- V2SrO6 (C2/m, no. 12), at 6 GPa: r²SCAN+D3(BJ) static dielectric constant 21
- Ag2Sr2AsPO8 (Amm2, no. 38): r²SCAN+D4 static dielectric constant 11
- BiLi2CsBr6 (R-3, no. 148), +0.5% biaxial strain in the (10-10) plane: r2SCAN static dielectric constant 9
- Zn2SiO4 (I-42m, no. 121): PBEsol static dielectric constant 7; vs measured: Zn2SiO4 (R-3): static permittivity = 6.6 (polycrystal, millimetre-wave dielectric measurement)
- ZnSr2O2I2 (C2/m, no. 12): r²SCAN+D3(BJ)-ATM static dielectric constant 11
- zincblende MgSe: SOGGA11 static dielectric constant 7
- CuKCl2 (I-42d, no. 122), +1.5% biaxial strain in the (001) plane: r²SCAN+D4 static dielectric constant 9
- Ba2SnPb3O6 (P1): PBEsol static dielectric constant 17